Simulation summary

| crystal | symmetry | system | functional | result | lab value |
|---|---|---|---|---|---|
| Ba4 Hf1 Nb2 O12 Zr1 | P4/mmm | - | PBE | density ρ 6.852 g/cc; mean nearest-neighbour distance 2.240 Å; unit-cell parameter a 5.894 Å; c 8.349 Å; average nearest-neighbor distance at the 5-coordinate Nb site 2.068 Å | - |
| ruthenium niobium carbide (RuNbC₂) | P-6m2 | P = 6 GPa | PBE | density ρ 7.510 g/cc; mean nearest-neighbour distance 2.070 Å; average nearest-neighbor distance at the 4-coordinate C site 2.094 Å | - |
| YAlInN3 | P3m1 | - | PBEsol | density ρ 6.430 g/cc; mean nearest-neighbour distance 2.235 Å; unit-cell parameter a 3.232 Å; c 7.783 Å; average nearest-neighbor distance at the 6-coordinate Al site 2.166 Å | - |
| ordered RuGe₀.₂₅Si₀.₇₅ | R3 | - | LDA | density ρ 8.968 g/cc; mean nearest-neighbour distance 2.384 Å; unit-cell parameter a 6.623 Å; c 8.205 Å; average nearest-neighbor distance at the 13-coordinate Ru site 2.689 Å | - |
| Ru | Fm-3m | - | PBEsol | density ρ 12.55 g/cc; mean nearest-neighbour distance 2.664 Å; unit-cell parameter a 3.768 Å; d_min(Ru–any atom) 2.664 Å | Ru (hcp, P63/mmc): density = 12.2 g/cm³ (293 K) |
| Ge3 Si2 Sn1 | Cm | Cm atomic arrangement | r²SCAN | density ρ 4.614 g/cc; mean nearest-neighbour distance 2.431 Å; unit-cell parameter a 7.017 Å; unit cell dimension b 12.16 Å; c 7.026 Å; lattice angle β of the conventional cell 109.4 deg | - |
| barium lead hafnium oxide (BaPbHf₂O₆) | Pmm2 | - | PBEsol | density ρ 9.324 g/cc; mean nearest-neighbour distance 2.180 Å; unit-cell parameter a 4.139 Å; unit cell dimension b 8.266 Å; c 4.151 Å; average nearest-neighbor distance at the 6-coordinate Hf site 2.074 Å | - |
| yttrium aluminum arsenide (Y₅AlAs₆) | P-6m2 | - | PBEsol | density ρ 4.503 g/cc; mean nearest-neighbour distance 2.758 Å; unit-cell parameter a 4.819 Å; c 16.89 Å; average nearest-neighbor distance at the 5-coordinate As site 2.795 Å | - |
| ordered AlP₀.₅Sb₀.₅ | Ima2 | - | PBE | density ρ 3.400 g/cc; mean nearest-neighbour distance 2.475 Å; unit-cell parameter a 8.290 Å; unit cell dimension b 8.308 Å; c 11.72 Å | - |
| 2H-CuInO₂ | - | - | PBE | density ρ 6.117 g/cc; mean nearest-neighbour distance 1.943 Å; unit-cell parameter a 3.360 Å; c 11.68 Å; d_min(Cu–any atom) 1.852 Å | - |
| As3 Ga2 N1 Sc2 | I4/mmm | - | PBEsol | density ρ 5.553 g/cc; mean nearest-neighbour distance 2.343 Å; unit-cell parameter a 5.031 Å; c 11.06 Å; mean first-shell distance at the Ga site 1.974 Å | - |
| matlockite-type CaFI | - | - | PBEsol | density ρ 4.338 g/cc; mean nearest-neighbour distance 2.649 Å; unit-cell parameter a 3.966 Å; c 9.053 Å; average nearest-neighbor distance at the 13-coordinate I site 3.621 Å | - |
| tin sulfide (SnS₂) | Fd-3m | under biaxial strain of -0.5% in the (001) plane | PBE | density ρ 4.159 g/cc; mean nearest-neighbour distance 2.598 Å; distance from sulfur to the closest atom in its first coordination shell 2.598 Å; maximum distance from S to its first-shell neighbors 2.607 Å; strain component in the direction normal to (001) 0.440 % | unstrained SnS2 (P-3m1): density = 4.49 g/cm³ |
| ordered AlAs₀.₅P₀.₅ | R3m | - | LDA | density ρ 3.118 g/cc; mean nearest-neighbour distance 2.380 Å | - |
| intermetallic RhPtGa₂ | P4/mmm | - | PBEsol | density ρ 12.88 g/cc; mean nearest-neighbour distance 2.629 Å; unit-cell parameter a 3.131 Å; c 5.752 Å; average nearest-neighbor distance at the 14-coordinate Ga site 2.814 Å | - |
| Ti2CrC2N | I4mm | - | PBEsol | density ρ 5.596 g/cc; mean nearest-neighbour distance 2.070 Å; unit-cell parameter a 2.957 Å; c 12.61 Å; average nearest-neighbor distance at the 6-coordinate Cr site 2.085 Å | - |
| Pd4SiGe3 | Pm | - | PBEsol | density ρ 8.985 g/cc; mean nearest-neighbour distance 2.469 Å; unit-cell parameter a 5.675 Å; unit cell dimension b 3.539 Å; c 6.180 Å; lattice angle β of the conventional cell 90.03 deg | - |
| intermetallic AlCu | P-6m2 | - | LDA | density ρ 5.867 g/cc; mean nearest-neighbour distance 2.534 Å; unit-cell parameter a 2.731 Å; c 3.968 Å; average nearest-neighbor distance at the 12-coordinate Al site 2.632 Å | AlCu (body-centered orthorhombic): density = 5.13 g/cm³ |
| magnesium iron oxide (MgFeO₂) | R-3m | - | PBEsol | density ρ 4.950 g/cc; mean nearest-neighbour distance 2.094 Å; unit-cell parameter a 2.950 Å; c 14.97 Å; average nearest-neighbor distance at the 6-coordinate Fe site 2.147 Å | - |
| O4 S1 Ti1 | Cmmm | - | PBEsol | density ρ 3.966 g/cc; mean nearest-neighbour distance 1.918 Å; unit-cell parameter a 6.367 Å; unit cell dimension b 6.459 Å; c 2.931 Å; average nearest-neighbor distance at the 6-coordinate S site 1.920 Å | - |
| CsCl-type RuSi | Pm-3m | under biaxial strain of +1.5% in the (110) plane | PBEsol | density ρ 8.556 g/cc; mean nearest-neighbour distance 2.511 Å; distance from ruthenium to the closest atom in its first coordination shell 2.511 Å; maximum distance from Ru to its first-shell neighbors 2.558 Å; strain component in the direction normal to (110) -1.328 % | unstrained RuSi (β, B2, Pm-3m): density = 8.5 g/cm³ |
| zirconium tungsten carbide (ZrWC) | Pm | - | PBEsol | density ρ 12.16 g/cc; mean nearest-neighbour distance 2.363 Å; unit-cell parameter a 5.502 Å; unit cell dimension b 5.139 Å; c 5.545 Å; lattice angle β of the conventional cell 90.43 deg | - |
| K2AuScCl6 | Fm-3m | - | r²SCAN | density ρ 3.214 g/cc; mean nearest-neighbour distance 2.736 Å; unit-cell parameter a 10.33 Å; average nearest-neighbor distance at the 6-coordinate Sc site 2.482 Å | - |
| PtPdGeSi | Pmc21 | - | PBE | density ρ 10.42 g/cc; mean nearest-neighbour distance 2.457 Å; unit-cell parameter a 3.631 Å; unit cell dimension b 6.162 Å; c 5.730 Å; average nearest-neighbor distance at the 10-coordinate Pd site 2.723 Å | - |
| lithium tantalum sulfide (Li₇TaS₆) | R3 | - | LDA | density ρ 3.098 g/cc; mean nearest-neighbour distance 2.353 Å; unit-cell parameter a 6.713 Å; c 17.39 Å; mean first-shell distance at the S site 2.401 Å | - |
| N2 O1 Zr2 | I4/mmm | - | PBE | density ρ 4.188 g/cc; mean nearest-neighbour distance 2.048 Å; unit-cell parameter a 4.027 Å; c 11.08 Å; average nearest-neighbor distance at the 4-coordinate Zr site 2.117 Å | - |
| magnesium rhenium oxide (MgRe₄O₈) | R-3m | - | PBEsol | density ρ 10.37 g/cc; mean nearest-neighbour distance 2.070 Å; unit-cell parameter a 5.421 Å; c 16.93 Å; average nearest-neighbor distance at the 6-coordinate Re site 2.075 Å | - |
| intermetallic BaSn₅ | P6/mmm | - | r²SCAN | density ρ 6.334 g/cc; mean nearest-neighbour distance 3.301 Å; unit-cell parameter a 6.528 Å; c 5.192 Å; mean first-shell distance at the Sn site 3.227 Å | a = 5.37, c = 7.097 Å (hexagonal, single crystal, 300 K, single-crystal X-ray diffraction) |
| WTaSe4 | P-6m2 | - | rev-vdW-DF2 | density ρ 8.826 g/cc; mean nearest-neighbour distance 2.576 Å; unit-cell parameter a 3.376 Å; c 12.97 Å; average nearest-neighbor distance at the 6-coordinate Ta site 2.591 Å | W0.50Ta0.50Se2 (alloy, CdCl2 type, R-3m): density = 8.999 g/cm³ (powder, X-ray density) |
| ordered Zr₀.₅Ti₀.₅Se₂ | P-4m2 | - | r²SCAN | density ρ 5.513 g/cc; mean nearest-neighbour distance 2.621 Å; unit-cell parameter a 4.547 Å; c 6.627 Å; average nearest-neighbor distance at the 2-coordinate Se site 2.621 Å | - |
| Pb2ScTaO6 | Amm2 | - | PBE | density ρ 8.586 g/cc; mean nearest-neighbour distance 2.057 Å; unit-cell parameter a 8.183 Å; unit cell dimension b 5.849 Å; c 5.950 Å; average nearest-neighbor distance at the 12-coordinate Pb site 2.940 Å | - |
| ruthenium nickel silicide (RuNi₃Si₈) | Cmmm | - | PBE | density ρ 5.016 g/cc; mean nearest-neighbour distance 2.367 Å; unit-cell parameter a 7.814 Å; unit cell dimension b 10.96 Å; c 3.880 Å; average nearest-neighbor distance at the 8-coordinate Ru site 2.412 Å | - |